At the PET-OMAD-S+D3(BJ) (machine-learned potential) level, Sb2Se2Te [R-3m] (biaxially strained by +3% in the (0001) plane) shows a V/N of 26.7 Å³ per atom. Experiment gives unstrained Sb2Se2Te (R3m) a volume of 28.79 Å³/atom (diffraction). According to DFT (r2SCAN), TiReGe [P-62m] (ε_[11-20] = +2%, uniaxial) has a V/N of 15.1 Å³ per atom. According to PET-MAD-S 1.6 (machine-learned potential), Cs2ScInI6 [Fm-3m] has a V/N of 46.5 Å³ per atom. At the GFN1-xTB (tight binding) level, spinel ZnGa2O4 [Fd-3m] (+3.6% uniaxial strain along [111]) shows a V/N of 11.9 Å³ per atom. At the PET-OMat-S (machine-learned potential) level, HMnO2 [P21/c] shows a V/N of 9.0 Å³ per atom. Measurements on HMnO2 (Pnma) find a volume of 8.72 Å³/atom (diffraction). At the DFT (PBEsol) level, NbWO5 [Amm2] (biaxially strained by -2.4% in the (001) plane) shows a V/N of 13.1 Å³ per atom. At the DFT (PBE) level, PdNi3 [Fm-3m] (at 6 GPa) shows a V/N of 11.8 Å³ per atom. According to PET-OMat-S (machine-learned potential), MgP2Mo2O10 [P1] has a V/N of 12.9 Å³ per atom. At the PW91 level, Cd2SSe [P3m1] shows a V/N of 27.4 Å³ per atom. According to DFT (r2SCAN), BVO4 [I-4] (at 6 GPa) has a V/N of 11.1 Å³ per atom. According to DFT (r2SCAN), HfSnSi2O8 [P2] has a V/N of 10.9 Å³ per atom. At the PET-OMAD-S (machine-learned potential) level, zinc blende boron phosphide [F-43m] shows a V/N of 11.5 Å³ per atom. In the lab, it shows a volume of 11.68 Å³/atom (diffraction). At the AM05 level, PtNi3Al4 [Pm] shows a V/N of 12.6 Å³ per atom. According to DFT (PBEsol), NaZnAs [P4/nmm] has a V/N of 20.0 Å³ per atom. According to DFT (PBE), TaNbO5 [Immm] (at 1.5 GPa) has a V/N of 14.0 Å³ per atom. At the DFT (LDA) level, WMoSTe3 [Imm2] shows a V/N of 22.8 Å³ per atom. According to RPBE, Rb5Au3 [P3m1] has a V/N of 55.2 Å³ per atom. At the DFT (PBEsol) level, Ge5SiN8 [I-4] (biaxially strained by -1% in the (001) plane) shows a V/N of 10.9 Å³ per atom. At the DFT (PBEsol) level, Co3Pd [Imm2] (ε_[100] = -3%, uniaxial) shows a V/N of 11.4 Å³ per atom. According to DFT (PBE), HfNbIr2O8 [C2/m] has a V/N of 11.7 Å³ per atom. At the SevenNet-0+D3(BJ) (machine-learned potential) level, Sn5SiGe6 [P3m1] shows a V/N of 27.4 Å³ per atom. According to vdW-DF-cx, rhombohedral perovskite rubidium germanium iodide has a V/N of 41.0 Å³ per atom. Experimentally, RbGeI3 (Pm-3m) has a volume of 43.07 Å³/atom (diffraction). According to DFT (PBE), PbSnSeTe [R3m] (biaxially strained by -3.6% in the (0001) plane) has a V/N of 30.4 Å³ per atom. According to PET-OMAD-S (machine-learned potential), Sn2Ge3Se5 [C2/m] (biaxially strained by +2% in the (001) plane) has a V/N of 23.9 Å³ per atom.